First-principles data

We ran SevenNet-0 (machine-learned potential) on NaCl-type LaAs and found that its K_0 is 63 GPa. In the lab, it shows a bulk modulus of 92 GPa. When monoclinic Ag3PbP7 (P2_1/m) is calculated with PET-OMat-S (machine-learned potential), the K_0 is 42 GPa. We ran optB88-vdW on α-PbO2-type SnO2 (Pbcn) and found that its K_0 is 153 GPa. As measured, it has a bulk modulus of 199 GPa (powder, X-ray diffraction in a diamond anvil cell). We ran r2SCAN on Sc2GaN3 (P-6m2) and found that its K_0 is 174 GPa. We ran BLYP on cubic SrZrO3 (Pm-3m) (at 5 gigapascals) and found that its K_0 is 167 GPa. As measured, SrZrO3 (Pnma) at ambient pressure has a bulk modulus of 157 GPa (powder, quoted from McKnight et al. and Knight and Bull). We ran r2SCAN on cubic CsSb2 (Fd-3m) and found that its K_0 is 32 GPa. When rhombohedral InAl7P8 (R3m) is calculated with PET-MAD-S 1.6 (machine-learned potential), the K_0 is 78 GPa. When rhombohedral InScO3 (R3c) is calculated with MACE-MPA-0 (machine-learned potential), the K_0 is 162 GPa.